Computed values

Formula, Space group, Case, experimental value, Method, Average volume per atom [Å3/atom]
Cu₂OsTi₈Te, "P1̄, #2", -, -, HSE06+D3, 15.1
TaHfPd₂Se₆, "P1̄, #2", -, -, r2SCAN+rVV10, 22.6
SnGe₂, "Cmc2₁, #36", -, -, r2SCAN, 26.6
AlMnSi₂, "Pnma, #62", -, -, r2SCAN, 13.2
NbPt3Si, P4/mbm, -, -, r2SCAN, 15.8
GaZnYO₄, "P31m, #157", -, -, r2SCAN, 12.2
inverse perovskite PbSr₃O, -, -, volume 27.32 Å³/atom (diffraction), r2SCAN+rVV10, 27.2
GaCo₂Ge, "Fm3̄m, #225", -, -, r2SCAN, 11.8
AlGa₂B₃, "P1̄, #2", -, -, r2SCAN, 11.9
AlGa₂Ho₄Si₂, "Cmcm, #63", -, -, r2SCAN, 21.3
ZnSn2Sb2, P63/mmc, -, -, r2SCAN+rVV10, 29.2
MnCrAsF, "P2₁/m, #11", -, -, r2SCAN+rVV10, 14.0
V₂Nb₃Ge, "Cmmm, #65", -, -, r2SCAN, 15.9
Sr2LaAlO5, C2, no spin, -, r2SCAN+U, 13.9
ZrInAgTe₄, "P1, #1", -, -, r2SCAN+rVV10, 33.8
GeTaS4, P2/m, -, -, r2SCAN+rVV10, 21.3